DFT-PBE run on Mg₂CaSb₂, thin (0001)-oriented layer, around 8 Å in thickness finished: ionization energy = 3.99 eV
DFT-PBE run on InCuS₂ (space group P6₃/mmc), (112̄0) surface plane, thickness t = 7.9 Å finished: ionization energy = 5.77 eV; vs measured: InCuS2 (I-42d): ionisation energy 5.05 eV
HSE06@PBE run on SnSSe (space group P2₁/m), freestanding sheet, 3 layers thick finished: ionization energy = 6.47 eV
RPBE run on zinc-blende CdTe (space group F4̄3m), (110) surface plane, thickness t = 20.6 Å finished: ionization energy = 5.13 eV; vs measured: ionisation energy 5.8 eV ((110) face)
DFT-r2SCAN run on anhydrite (CaSO4) (space group Cmcm), (001) surface, 3.5 Å film finished: ionization energy = 7.16 eV
DFT (LDA) run on SiO₂ (space group I4̄), (110) surface plane, thickness t = 18.8 Å finished: ionization energy = 8.38 eV; vs measured: SiO2 (amorphous): ionisation energy 9.4 eV
DFT-HSE06 run on Hf₂S₂TeSe, freestanding sheet finished: ionization energy = 5.67 eV
optB86b-vdW run on YVO4 (space group I41/amd), (100) surface, 10.7 Å film finished: ionization energy = 7.44 eV
HSE06@PBE run on hieratite (K₂SiF₆), (110) surface plane, thickness t = 8.8 Å finished: ionization energy = 10.12 eV
rSCAN run on HfO₂ (space group Pca2₁), (010) surface plane, thickness t = 10.1 Å finished: ionization energy = 7.46 eV
DFT-PBE run on GeSi₃ (space group R3m), (112̄0) surface plane, 7.8 Å layer with hydrogen surface passivation finished: ionization energy = 4.66 eV
PBE+D3(BJ) run on BiSrSbO₆ (space group P312), (112̄0) surface plane, thickness t = 10.9 Å finished: ionization energy = 6.97 eV
HSE06@PBE run on SnO₂ (space group P3₁21), (0001) surface plane, thickness t = 10.4 Å finished: ionization energy = 8.72 eV; vs measured: SnO2 (rutile, P42/mnm): ionisation energy 8.5 eV
rev-vdW-DF2 run on BAs (space group P6̄m2), freestanding sheet, 2 layers thick (remark: doubtful) finished: ionization energy = 5.17 eV
PBE0@PBE run on InGaSSe (space group R3m), sheet, 3 layers (remark: doubtful) finished: ionization energy = 6.43 eV
PBEsol+D3(BJ) run on PbSiC₂ (space group R3m), (112̄0) surface plane, thickness t = 6.8 Å finished: ionization energy = 3.91 eV
DFT-PBE run on rock-salt SnTe (space group Fm-3m), (001) surface, 9.4 Å film finished: ionization energy = 4.03 eV
DFT-PBEsol run on KNaF2 (space group R-3m), (11-20) surface, 7.0 Å film finished: ionization energy = 5.91 eV
DFT-r2SCAN run on InAlAsBi (space group R3m), (11-20) surface, 15.6 Å film finished: ionization energy = 4.73 eV
DFT-r2SCAN run on SiSn (space group P63mc), (11-20) surface, 8.5 Å film, hydrogen-capped finished: ionization energy = 4.91 eV
BLYP+U run on ZnS, thin (110)-oriented layer, around 10 Å in thickness finished: ionization energy = 6.12 eV
DFT (LDA) run on BN, freestanding sheet finished: ionization energy = 6.16 eV
HSE06@PBE run on Al₂PAs (space group P3m1), (112̄0) surface plane, thickness t = 3.9 Å finished: ionization energy = 6.30 eV
DFT-PBE run on Zn2STe (space group R3m), (11-20) surface, 4.0 Å film finished: ionization energy = 5.75 eV